Y$_4$Hf$_3$SnO$_{14}$ (R-3m) | DFT (PBE) | hole mass (harmonic mean over directions) 1.123 m_e
Zr$_3$S$_2$Se$_4$ (R3), Sb substituting for S (site 2 of 2), 1 in every 8 substituted | PBE+D3(BJ) | lattice constant a 6.402 Å | lattice constant c 17.91 Å | mean distance from the doped site to its 3 nearest neighbours 2.899 Å | change in volume per atom -0.064 %
CaGa$_2$ (10-10) surface (P6$_3$/mmc), 15.7 Å thick film | DFT (PBE) | density of states within about 0.2 eV of the Fermi level 0.509 states/eV per atom
Ba6N2SbBi (P-6m2), O substituting for N, 1 in 6 | DFT (PBE) (remark: doubtful) | substitution energy -3.2 eV
TiSn$_2$S$_6$ (C2/m), freestanding sheet, layer count 1 | PBE+D3(BJ) | cleavage energy 0.4 J/m2
MgCdTe$_2$ (P-4m2), neutral Te self-interstitial, 32-atom host supercell | HSE06@PBE | theoretical widest gap near the Fermi level 1.955 eV | theoretical gap between filled and empty levels 1.955 eV
GaB$_2$As$_3$ (P3m1), neutral B-on-As antisite defect (site 5 of 6), 36-atom cell, μ$_i$ = μ$_i$(pure element) | DFT (PBEsol) | formation energy 1.6 eV
Re$_3$N (11-20) surface (P-6m2), 5.6 Å thick film | DFT (PBEsol) | work function 4.7 eV
trititanium aluminide (Ti$_3$Al) (P6$_3$/mmc), (0001) face, 11.5 Å thick film | DFT (PBEsol) | surface energy 2.2 J/m2
SnGe (P6$_3$mc) | DFT (PBEsol) | volume 28 Å³/atom
AlCu, film, in (100) orientation,, slab thickness of about 9 Å | DFT (PBE) | work function 3.8 eV
Al$_3$GaAs$_2$Sb$_2$ (Pmm2) | PET-MAD-S 1.6 (machine-learned potential) | shear modulus (Hill average) 33.30 GPa | Young's modulus (Hill average) 83.92 GPa | highest zone-centre vibration of the computed cell 352.8 cm⁻¹ | Poisson's ratio (Hill average) 0.260 | Vickers hardness (empirical estimate) 5.028 GPa | longitudinal speed of sound in a polycrystal 4.865 km/s
WMo (Cmmm), (010) surface, 9.0 Å film | PW91 (remark: doubtful) | density of states within about 0.2 eV of the Fermi level 0.914 states/eV per atom
LuLa (P-6m2) | PET-OMat-S (machine-learned potential) | formation energy 0.1 eV/atom
GdNiSi (100) surface (P4/nmm), 6.0 Å thick film | PET-OMat-S (machine-learned potential) | surface energy 1.2 J/m2
Al$_2$Se$_2$ClBr (Pmm2), neutral vacancy on the Al sublattice (next to 2 Cl and 4 Se), -1.2% biaxial strain in the (001) plane of the ordered structure, 24-atom supercell, referenced to the pure elements | PBE+D3(BJ) | formation energy 3.5 eV
LiSr2Ge3 (Pnnm), neutral Sr vacancy (11-fold site), 48-atom cell, from the pure elements | DFT-LDA (remark: doubtful: it includes the strain energy of another functional's geometry) | formation energy 3.2 eV
WMo3S4Se4 (P3m1), neutral Mo vacancy (site 3 of 3), 36-atom cell, from the pure elements | r²SCAN+D3(BJ) | formation energy 6.0 eV
TiPdSi$_2$ (010) surface (P2$_1$/m), 5.3 Å thick film | PET-OMat-S (machine-learned potential) | surface energy 1.3 J/m2
calcium bromide chloride (CaBrCl) (P2/m) | DFT (PBEsol) (remark: doubtful: the cells may differ in a second way, such as a distortion that only some of them made, so their differences needn't come from the stated change) | mean electronic relative permittivity 3.064
HfWO5 (Pmma), Mo substituting for W, 1 in 4 | DFT (PBEsol) | theoretical gap between filled and empty levels 0.024 eV
Ba2H3NO6 (P-62m) | PBE+D3 | volume 13 Å³/atom; vs experimental value: volume 13.09 Å³/atom (150 K, diffraction)
MnNiZn2Te4 (Pmm2), under +2% of biaxial strain in the (001) plane ({001} on the underlying tetragonal axes) | r2SCAN meta-GGA (remark: doubtful: the moment doesn't fit the electron count, so bands are partly filled on this k-mesh) | largest spin moment on one atom 4.270 μB
Cd$_2$PI (P3m1), neutral vacancy on the P sublattice, 36-atom host supercell | DFT (PBE) | mean outward shift of the defect site's first shell of neighbours -0.402 Å | largest shift of a host atom 2.757 Å